intermetallic IrPd3Zn4 in P4/mmm, tetragonal; DFT-PBEsol; volume: 14 Å³ per atom
Si4GeC3 in P-43m, cubic, biaxial ε_∥ = +0.8%, (001) plane; HSE03; volume: 13 Å³ per atom
Hf2CS MAX phase in P63/mmc; SOGGA; volume: 14 Å³ per atom
TaWS3Te in P3m1, trigonal, +3% uniaxial strain parallel to [1-100]; HSE06+D3(BJ); volume: 19 Å³ per atom
ZnPSeS2 in C2/m; rVV10; volume: 22 Å³ per atom
Cu3Si (tricopper silicide) in I4/mmm, tetragonal; DFT-HSE06; volume: 12 Å³ per atom
AlBN2 in R3m, at 10 GPa; DFT-r2SCAN; volume: 8 Å³ per atom
indium bismuth sulfide (InBiS2) in C2/m, monoclinic, at 4 GPa; SevenNet-l3i5 (machine-learned potential) (remark: doubtful); volume: 25 Å³ per atom
yttrium silver aluminum silicide (Y3AgAl3Si2) in P-62m, hexagonal; HSEsol; volume: 19 Å³ per atom
Li2SnGeSe3S in Cm, monoclinic, biaxial ε_∥ = -1.6%, (100) plane; DFT-PBEsol; volume: 23 Å³ per atom
Mg2AgGaTe4 in I-42m, +4.5% uniaxial strain along [001]; r2SCAN+SOC; volume: 33 Å³ per atom
27R-silicon carbide, -2% uniaxial strain parallel to [0001]; Tersoff (force field); volume: 10 Å³ per atom [experiment: unstrained SiC (27-layer polytype, R3m): volume = 10.34 Å³/atom (diffraction)]
BaLuO2Cl in P4mm; BLYP; volume: 24 Å³ per atom
MgSO4 (magnesium sulphate) in I4_1/amd, tetragonal; DFT (LDA); volume: 10 Å³ per atom [experiment: MgSO4 (Pnma): volume = 11.35 Å³/atom (293 K, diffraction)]
In2BiSbS2 in Cm, monoclinic; rVV10; volume: 30 Å³ per atom
Ag2AuTlTiTe4 in P-42m, tetragonal; HSE12; volume: 34 Å³ per atom
L12 PtPd3; PET-OMat-S (machine-learned potential); volume: 15 Å³ per atom
Ga4AlAsSb4 in R3m, rhombohedral; DFT-HSE06; volume: 28 Å³ per atom
intermetallic Ti4W in R-3m, rhombohedral; DFT-HSE06; volume: 17 Å³ per atom
Ca2LaInO in P4/mmm; DFT-HSE06; volume: 24 Å³ per atom
Sn3GeS2Se6 in P3m1, trigonal, -1.2% uniaxial strain parallel to [1-100]; SevenNet-0+D3(BJ) (machine-learned potential); volume: 24 Å³ per atom
PbSi6C in P-42m, tetragonal; GFN1-xTB (tight binding); volume: 21 Å³ per atom
GeSi3 in P-4m2, at 6 GPa; Tersoff (force field); volume: 19 Å³ per atom
SnGe4SSe4 in R3m, rhombohedral; DFT-HSE06; volume: 24 Å³ per atom
indium aluminum oxide (InAlO3) in R3m, rhombohedral, biaxial ε_∥ = -3.6%, (11-20) plane; DFT-r2SCAN; volume: 11 Å³ per atom
Al5PAsSb3 in Imm2, orthorhombic; DFT-r2SCAN; volume: 26 Å³ per atom
intermetallic Ti2AgCuAl2 in P-6m2, hexagonal; TM; volume: 15 Å³ per atom
CsRb2InBr3Cl in Pm, monoclinic, biaxial ε_∥ = +1.6%, (001) plane; DFT-PBEsol; volume: 40 Å³ per atom
BeSe in P42/mnm; WC; volume: 18 Å³ per atom
Ba3S2Se in P-3m1, trigonal; PET-MAD-S 1.6 (machine-learned potential); volume: 34 Å³ per atom
SrGeO3 (strontium germanate) in Pm-3m, cubic; DFT-PBEsol; volume: 11 Å³ per atom [experiment: SrGeO3 (C2/c): volume = 15.91 Å³/atom (293 K, diffraction)]
strontium antimonide (SrSb2) in P2_1/m, monoclinic; DFT-HSE06; volume: 32 Å³ per atom